Computed values

Formula  Symmetry  System  Theory  Remark  Result  lab value
ZB gallium arsenide  -  -  DFT-r2SCAN  -  B_0 72 GPa  bulk modulus 75.5 GPa (300 K, adiabatic)
fcc titanium  -  -  revPBE  -  B_0 105 GPa  Ti (P63/mmc): bulk modulus 104 GPa (293 K)
CuAu-ordered Ga2SbAs  P-4m2  -  DFT-r2SCAN  without LO-TO splitting  ω_max(Γ) 245 cm-1  -
ordered Ge0.875Si0.125  P3m1, trigonal  uniaxial [11-20] strain of -2.25%  Tersoff (force field)  -  average volume per atom 22.0 Å³ per atom  -
GaS (gallium(II) sulfide)  -  two-dimensional (2D) nanosheet, uniaxial strain of +1.6% in the sheet plane, transverse to the shortest primitive vector  PET-OMat-S (machine-learned potential)  -  lowest ω_opt(Γ) (< 0 if imaginary) 69.30 cm-1  -
AuCuSn2  P-3m1  +3% uniaxial strain along [0001], other dimensions held  DFT-PBEsol  -  avg. NN distance r_NN 2.719 Å; distance from tin to the closest atom in its first coordination shell 2.733 Å; first-shell Sn bond distance (max.) 2.850 Å  -
MoWS4  P-6m2  -  r²SCAN+D3(BJ)  -  calculated minimum direct band gap 1.582 eV  Mo0.5W0.5S2 (alloy, P63/mmc): smallest direct gap 1.86 eV (300 K, A exciton transition energy, exciton binding not added)
Co  Fm-3m  -  DFT-PBEsol  -  electronic DOS in a window of about ±0.2 eV centered on the Fermi energy 1.122 states/eV per atom; mean Fermi velocity ⟨v_F⟩ 3.862 10⁵ m/s; DOS spin polarization near E_F -73.22 %; G_H 119.0 GPa; aggregate Young's modulus Y (VRH) 306.8 GPa; c11 337.8 GPa  Young's modulus 199.7 GPa (β (fcc), 298 K), C11 225 GPa (298 K); Co (P63/mmc): shear modulus 79 GPa
ordered GaSe0.5S0.5  P-6m2, hexagonal  under biaxial strain of -3.6% in the (0001) plane, other dimensions fixed  r²SCAN+rVV10  -  electron band mass 0.43 m_0  -
Si2NbTa2C5  Imm2, orthorhombic  -  PET-OMAD-S (machine-learned potential)  without LO-TO splitting  ω_max(Γ) 743 cm-1  -
ordered SnSe0.5Te0.5  -  two-dimensional (2D) nanosheet  rev-vdW-DF2  -  electron affinity (EA) 3.83 eV  -
ordered Zr0.5Ti0.5Cl4  P2, monoclinic  +1% (001) biaxial strain  DFT-r2SCAN  doubtful  direction-averaged hole mass m_h (harmonic mean) 1.937 m_0  -
GeSi4C4Sn  Imm2, orthorhombic  -1.5% (001) biaxial strain  DFT-PBEsol  -  cell length a 3.222 Å; unit-cell edge length b 3.224 Å; c lattice constant 24.62 Å; density 4.566 g/cm3; avg. NN distance r_NN 1.967 Å; distance from tin to the closest atom in its first coordination shell 2.127 Å  -
NbCrN2  P4/mmm, tetragonal  -  DFT-PBE  -  net magnetic moment μ 0.57 μB/atom  -
PbSrHf2O6  Fm-3m  on the lattice of PbSrTi2O6  DFT (LDA)  without LO-TO splitting  ω_max(Γ) 1107 cm-1  -
ordered Hf0.5Zr0.5O2  P-4m2, tetragonal  +1.6% (001) biaxial strain  DFT-PBE  -  calculated energy gap 3.94 eV  -
Al2InCo6Fe3  Immm, orthorhombic  -1.2% (001) biaxial strain  MACE-MPA-0 (machine-learned potential)  -  average volume per atom 12.0 Å³ per atom  -
BiSbSeTe2  -  two-dimensional (2D) nanosheet, -1.5% in-plane biaxial strain  PBE0@PBE  -  calculated minimum direct band gap 2.021 eV  -
Sn2AlNi6  P-62m, hexagonal  -  MACE-MPA-0 (machine-learned potential)  -  B_0 148 GPa  -
Ir3RhO8  Cmmm, orthorhombic  +1% (001) biaxial strain  DFT (LDA)  -  first-shell O bond distance (max.) 1.985 Å; lattice strain perpendicular to the (001) planes -0.671 %  -
ordered NiSi0.25Ge0.75  Pm, monoclinic  +1% (010) biaxial strain  DFT-PBE  doubtful  strain energy 1.396 meV/atom  -
Mo5Ag  P2/m  -2% uniaxial strain along [001]  DFT-PBE  -  cell length a 2.712 Å; unit-cell edge length b 4.542 Å; c lattice constant 7.800 Å; density 10.16 g/cm3; avg. NN distance r_NN 2.668 Å; distance from silver to the closest atom in its first coordination shell 2.712 Å  -
ordered KCl0.5Br0.5  R-3m, rhombohedral  -  GW (G₀W₀@PBE)  -  calculated energy gap 7.18 eV  -
PtSnS4  C2/m, monoclinic  -2% (100) biaxial strain  PBE+D3(BJ)  -  direction-averaged hole mass m_h (harmonic mean) 0.486 m_0; strain energy 9.128 meV/atom; ⟨σ_∥⟩ (tension positive) -3.601 GPa  -